DFT results

crystal, symmetry, case, theory, remark, result, experiment
tetragonal CaYMg6, P4/mmm, -, r²SCAN, -, formation energy -0.08 eV/atom, -
trigonal CaMn2Sb2, P-3m1, -, r²SCAN+rVV10, -, formation energy -0.62 eV/atom, -
orthorhombic Ca2Ga2O5, Ima2, -, r²SCAN, -, shear modulus 68.8 GPa; Young's modulus 178 GPa, -
orthorhombic TmAu, Cmcm, -, r²SCAN, -, volume 22.5 Å³/atom, TmAu (Pm-3m): volume = 21.80 Å³/atom (diffraction)
orthorhombic Pd3Bi2P, Cmc2_1, -, r²SCAN, -, calculated band gap 0.00 eV, -
(100) orthorhombic BaNd2S4 surface, Pnma, -, r²SCAN+rVV10, perhaps lowered by a distortion, surface energy 0.73 J/m2, -
triclinic Ag3Cu3P2S8, P1, -, DD-RSH-CAM with spin-orbit coupling, -, calculated excess of the least direct gap over the band gap by DD-RSH-CAM 0.17 eV, -
tsumoite (bismuth monotelluride), -, (0001) surface plane, optB86b-vdW, -, surface energy 0.19 J/m2, -
tetragonal MgSb2O6 (magnesium antimonate), P4_2/mnm, -, HSE, -, "least vertical distance from the electrons' band to the next, near its edge, in HSE06, up to 5 eV 2.10 eV", -
tetragonal CdZnGe2As4, I-4, -, "the study of doping limits (r²SCAN, against HSE06's band edges)", -, n-type doping limit below the conduction-band bottom -0.24 eV; p-type doping limit above the valence-band top -0.11 eV; lower doping limit -0.24 eV, -
CdZn4TeSe4, Imm2, (100) surface, r²SCAN, -, surface energy 0.34 J/m2, -
(201) orthorhombic Rh5Ga2As surface, Pbam, -, r²SCAN, -, work function 4.77 eV, -